Computed values

Calculations on Sb2OS2 (P21/c) with HSE06 hybrid DFT yield a calculated E_g^dir of 2.22 eV.

Calculations on SrLaMnO4 (Cmmm) with r2SCAN+U+rVV10 yield an atomic volume of 13.5 Å³ per atom.

Calculations on Mg2InO2(BO3) (Cmc21) with r2SCAN meta-GGA yield a magnetic moment of 0.00 μ_B/atom.

Calculations on Ac2MnTcO6 (Pmma) with r2SCAN meta-GGA yield a magnetic moment of 0.00 μ_B/atom.

With r2SCAN0, we obtain for LiAlO2 (P63mc) an enthalpy of formation of -2.99 eV atom⁻¹. When LiAlO2 (P41212) is measured, the formation enthalpy is -1190 kJ/mol (298 K, Kubaschewski's thermochemical tables).

With r2SCAN meta-GGA, we obtain for LaAl (Cmcm) (no spin) an atomic volume of 29.9 Å³ per atom.

Calculations on VCrAs2 (P4/mmm) with r2SCAN meta-GGA yield an enthalpy of formation of -0.35 eV atom⁻¹.

Calculations on Li3Ni4Al3O10 (Pm) with r2SCAN+U yield an atomic volume of 8.6 Å³ per atom.